Calculated properties

Q: What does DFT-r2SCAN give for LaFeZn11 [C2/m]?
A: The maximum local spin magnetic moment μ_spin within a sphere is 2.73 Bohr magnetons.

Task: estimate the DFT-r2SCAN result for MnFeRuGa [Cm].
Answer: maximum local spin magnetic moment μ_spin within a sphere 3.40 Bohr magnetons and total energy of the lowest non-AM ordering minus that of the lowest AM ordering -29 meV per magnetic atom

Q: What does r2SCAN+U give for Na2ZnCoF7 [Imma]?
A: The maximum local spin magnetic moment μ_spin within a sphere is 3.16 Bohr magnetons and the total energy of the lowest non-AM ordering minus that of the lowest AM ordering is -0.8 meV per magnetic atom.

Q: What does DFT-r2SCAN give for Y3Co2Si3 [Cmcm]?
A: The maximum local spin magnetic moment μ_spin within a sphere is 1.16 Bohr magnetons and the total energy of the lowest non-AM ordering minus that of the lowest AM ordering is -38 meV per magnetic atom.

Q: What does r2SCAN+U give for K2MnPO3F4 [P21/c]?
A: The maximum local spin magnetic moment μ_spin within a sphere is 3.28 Bohr magnetons, the average spin splitting in the highest 1 eV of occupied states is 0.001 eV, the splitting between spin-up and spin-down bands averaged over the bottom 1 eV of empty states is 0.00 eV and the total energy of the lowest non-AM ordering minus that of the lowest AM ordering is 0.0 meV per magnetic atom.

Task: estimate the DFT-r2SCAN result for MoMnB2 [Amm2].
Answer: maximum local spin magnetic moment μ_spin within a sphere 2.66 Bohr magnetons

Q: What does r2SCAN+U+rVV10 give for Pb3VBr8 [R-3m]?
A: The maximum local spin magnetic moment μ_spin within a sphere is 2.62 Bohr magnetons.

Q: What does DFT-r2SCAN give for copper(III) oxide [Ia-3]?
A: The maximum local spin magnetic moment μ_spin within a sphere is 0.71 Bohr magnetons, the average spin splitting in the highest 1 eV of occupied states is 0.030 eV, the splitting between spin-up and spin-down bands averaged over the bottom 1 eV of empty states is 0.032 eV and the total energy of the lowest non-AM ordering minus that of the lowest AM ordering is 0.0 meV per magnetic atom.

Q: What does DFT-r2SCAN give for Sc2FeSnSi [C2/m]?
A: The maximum local spin magnetic moment μ_spin within a sphere is 2.18 Bohr magnetons.

Task: estimate the DFT-r2SCAN result for CeAuGe [P6_3mc].
Answer: maximum local spin magnetic moment μ_spin within a sphere 1.02 Bohr magnetons and total energy of the lowest non-AM ordering minus that of the lowest AM ordering -3.7 meV per magnetic atom
In the lab, it shows an ordered moment of 1.1 μB (for Ce, neutron powder diffraction).

Task: estimate the DFT-r2SCAN result for Th4NpS10 [I4/m].
Answer: maximum local spin magnetic moment μ_spin within a sphere 2.98 Bohr magnetons

Task: estimate the DFT-r2SCAN result for Co3Te4 [C2/m].
Answer: maximum local spin magnetic moment μ_spin within a sphere 1.74 Bohr magnetons

Task: estimate the DFT-r2SCAN result for V2Fe3Al3 [Immm].
Answer: maximum local spin magnetic moment μ_spin within a sphere 2.15 Bohr magnetons

Task: estimate the DFT-r2SCAN result for LiGd4CuO8 [Cmmm].
Answer: maximum local spin magnetic moment μ_spin within a sphere 6.85 Bohr magnetons

Q: What does DFT-r2SCAN give for Gd2Cr2C3 [C2/m]?
A: The maximum local spin magnetic moment μ_spin within a sphere is 6.97 Bohr magnetons.

Task: estimate the DFT-r2SCAN result for Fe5Se4 [I4/m].
Answer: maximum local spin magnetic moment μ_spin within a sphere 3.04 Bohr magnetons

Task: estimate the DFT-r2SCAN result for Zr2Mn3Ge [P6_3/mmc].
Answer: maximum local spin magnetic moment μ_spin within a sphere 3.39 Bohr magnetons and total energy of the lowest non-AM ordering minus that of the lowest AM ordering -119 meV per magnetic atom

Task: estimate the DFT-r2SCAN result for manganese distannide [Fddd].
Answer: maximum local spin magnetic moment μ_spin within a sphere 3.48 Bohr magnetons, average spin splitting in the highest 1 eV of occupied states 0.145 eV, splitting between spin-up and spin-down bands averaged over the bottom 1 eV of empty states 0.13 eV and total energy of the lowest non-AM ordering minus that of the lowest AM ordering 51 meV per magnetic atom
In the lab, MnSn2 (tetragonal, I4/mcm) shows an ordered moment of 2.3 μB (for Mn, neutron diffraction).

Task: estimate the r2SCAN+U result for Sr2EuCu2RuO8 [P4/mmm].
Answer: maximum local spin magnetic moment μ_spin within a sphere 6.03 Bohr magnetons

Q: What does r2SCAN+U give for V2O3F3 [P1]?
A: The maximum local spin magnetic moment μ_spin within a sphere is 0.73 Bohr magnetons.

Task: estimate the DFT-r2SCAN result for Fe8RuS8 [Fm-3m].
Answer: maximum local spin magnetic moment μ_spin within a sphere 2.93 Bohr magnetons and total energy of the lowest non-AM ordering minus that of the lowest AM ordering -39 meV per magnetic atom

Q: What does r2SCAN+rVV10 give for Yb(OH)2Cl [P21/m]?
A: The maximum local spin magnetic moment μ_spin within a sphere is 0.94 Bohr magnetons.

Task: estimate the DFT-r2SCAN result for V2Pd5Au [Pbam].
Answer: maximum local spin magnetic moment μ_spin within a sphere 2.05 Bohr magnetons and total energy of the lowest non-AM ordering minus that of the lowest AM ordering -24 meV per magnetic atom

Task: estimate the r2SCAN+rVV10 result for NpI3Br [Cmcm].
Answer: maximum local spin magnetic moment μ_spin within a sphere 3.01 Bohr magnetons